{"compound": "Pb₃Se₅TeZn₃", "space_group": "No. 156", "method": "LDA", "remark": "doubtful: the gap is so narrow that the bands may be inverted", "hole conductivity effective mass (directional harmonic mean) [m₀]": 0.543}
{"compound": "Ga₅NP₄", "space_group": "No. 44", "method": "r²SCAN", "V/N [Å³/atom]": 18.2}
{"compound": "zincblende CdS", "space_group": "No. 216", "system": "uniaxially strained by +0.8% along [111]", "method": "r²SCAN", "remark": "without LO-TO splitting", "top zone-centre optical mode [cm^-1]": 227, "lab value": "CdS (F-43m): highest zone-centre phonon = 246 cm⁻¹ (film, 4.1 nm, 100 K, in situ resonant Raman)"}
{"compound": "Ge₃Pb₃Sn₄", "space_group": "No. 160", "method": "HSE", "formation enthalpy [eV/atom]": 0.16}